Q: What does revPBE give for hexagonal AlBiO3 (P6_3/mmc)?
A: The volume is 13.6 A^3/atom.

Task: estimate the LDA result for trigonal ordered InP0.5Sb0.5 (P3m1) (ε_biax = -0.5% in the (0001) plane).
Answer: volume 28.9 A^3/atom

Q: What does LDA give for Al3P2As (Imm2) (+0.8% biaxial strain in the (001) plane)?
A: The unit cell dimension a is 3.927 Å, the b-axis length is 11.78 Å, the length of lattice vector c is 5.461 Å, the density ρ is 2.864 g/cm^3, the mean nearest-neighbour (NN) spacing is 2.375 Å and the shortest P–X distance (X in the first shell) is 2.363 Å.

Q: What does MACE-MPA-0 (machine-learned potential) give for tetragonal SnRuBa2O6 (P4/mmm)?
A: The volume is 14.1 A^3/atom.

Q: What does rSCAN give for Co2HfSi2 (I4/mmm) (-1.5% biaxial strain in the (001) plane)?
A: The theoretical bandgap is 0.00 eV.

Q: What does AM05 give for tetragonal PtBe12 (I4/mmm)?
A: The volume is 8.3 A^3/atom.

Task: estimate the MACE-MPA-0+D3(BJ) (machine-learned potential) result for tetragonal Sn2GeSiO8 (I-4).
Answer: Voigt–Reuss–Hill shear modulus 58.52 GPa, modulus of elasticity (Hill average) 160.7 GPa, elastic stiffness coefficient c11 385.8 GPa, elastic stiffness coefficient c12 208.0 GPa, elastic stiffness coefficient c13 145.1 GPa and elastic stiffness coefficient c33 228.0 GPa

Q: What does LDA give for orthorhombic VSi (Cmmm)?
A: The DOS near EF (about ±0.2 eV) is 0.707 states/eV per atom and the mean Fermi velocity ⟨vF⟩ is 4.500 10⁵ m/s.

Q: What does MACE-MPA-0 (machine-learned potential) give for monoclinic Ti2ZnMgO6 (Cm) (remark: without LO-TO splitting)?
A: The highest Γ-point phonon frequency is 803 1/cm.

Task: estimate the r2SCAN+rVV10 result for orthorhombic ordered Sn0.5Si0.5O2 (P2_12_12) (remark: doubtful: it includes the strain energy of another functional's geometry).
Answer: ΔHf -2.32 eV per atom

Q: What does PBE0@PBE give for LaTaO4 (R-3m)?
A: The theoretical minimum vertical band gap is 5.507 eV.

Task: estimate the HSE06@PBE result for Sn3GeO8 (Pmmm).
Answer: theoretical bandgap 2.53 eV

Q: What does GGA-PBEsol give for tetragonal Tl2Cs2BrCl5 (I4mm) (-3.6% [100] uniaxial strain, lateral dimensions fixed)?
A: The theoretical bandgap is 0.46 eV.

Q: What does PET-OMAD-S+D3(BJ) (machine-learned potential) give for CdZnSe2 (R3m) (+1% biaxial strain in the (0001) plane) (remark: without LO-TO splitting)?
A: The highest Γ-point phonon frequency is 220 1/cm.

Q: What does LDA give for monoclinic MoCoS2Se2 (Cm)?
A: The DOS near EF (about ±0.2 eV) is 0.623 states/eV per atom.

Experiment gives InLi (Fd-3m) a volume of 19.53 Å³/atom (diffraction).
Task: estimate the GGA-PBEsol result for cubic InLi (Pm-3m).
Answer: volume 18.8 A^3/atom

Q: What does GGA-PBEsol give for WMoCo2 (Cmmm)?
A: The volume is 12.6 A^3/atom.

Q: What does GGA-PBEsol give for tetragonal MoSnInYS8 (I-4m2) (1.5 GPa)?
A: The volume is 24.1 A^3/atom.

Q: What does WC give for M'-TaLuO4 (P2/c)?
A: The total energy with respect to the P-4m2 structure is -161.9 meV per atom.

Q: What does GGA-PBE give for monoclinic Pb2SiN4 (Cc)?
A: The ΔHf is 0.51 eV per atom.

Task: estimate the Stillinger-Weber (force field) result for CdTe (P6422) (+1% uniaxial strain along [0001]).
Answer: energy relative to the unstrained structure 0.275 meV per atom and uniaxial stress σ (positive in tension) 0.279 GPa

Task: estimate the GGA-PBEsol result for orthorhombic NiPd3Co4 (Amm2).
Answer: net spin moment 1.09 μB per atom

Q: What does SevenNet-0 (machine-learned potential) give for monoclinic Nb2TaK3O9 (Cm)?
A: The Voigt–Reuss–Hill shear modulus is 26.75 GPa, the modulus of elasticity (Hill average) is 74.65 GPa, the Poisson's ratio (Hill) is 0.395, the longitudinal wave velocity of the polycrystalline aggregate is 5.471 km s⁻¹, the S-wave velocity of the polycrystalline material is 2.277 km s⁻¹ and the Debye temperature from elastic wave velocities is 322.3 K.

Q: What does GGA-PBE give for tetragonal Nb2CN (I4/mmm)?
A: The volume is 11.1 A^3/atom.

Q: What does GGA-PBE give for orthorhombic MgSb2O6 (Cmmm)?
A: The frequency of the lowest Γ-point optical mode (negative values denote imaginary frequencies) is 110.7 1/cm.

Q: What does PBE+D3(BJ) give for trigonal ordered WS0.25Se1.75 (P3m1) (+3.6% [1-100] uniaxial strain, lateral dimensions fixed)?
A: The mean nearest-neighbour (NN) spacing is 2.520 Å, the shortest Se–X distance (X in the first shell) is 2.537 Å and the distance from selenium to the furthest atom in its first coordination sphere is 2.569 Å.

Task: estimate the r2SCAN+rVV10 result for hexagonal TiSiO4 (P6_3mc) (remark: doubtful).
Answer: directional harmonic mean hole mass ⟨1/mh*⟩⁻¹ 1.878 m0

Task: estimate the MACE-MPA-0 (machine-learned potential) result for Pb2SSe (R-3m).
Answer: volume 28.7 A^3/atom

Q: What does SCAN give for tetragonal NiRuZrSi2 (I-4m2)?
A: The DOS near EF (about ±0.2 eV) is 0.426 states/eV per atom.

Q: What does r2SCAN+SOC give for orthorhombic W5Nb (Cmmm) (12 GPa)?
A: The DOS near EF (about ±0.2 eV) is 0.374 states/eV per atom.

Q: What does GGA-PBEsol give for rhombohedral RhMo (R-3m) (+2% biaxial strain parallel to (0001), zero out-of-plane strain)?
A: The DOS near EF (about ±0.2 eV) is 0.928 states/eV per atom, the mean Fermi velocity ⟨vF⟩ is 5.827 10⁵ m/s, the energy relative to the unstrained structure is 23.19 meV per atom and the direction-averaged in-plane stress σip (positive for tension) is 12.42 GPa.

Q: What does PET-OMAD-S (machine-learned potential) give for tetragonal Cu2Sc (I4/mmm)?
A: The volume is 14.5 A^3/atom.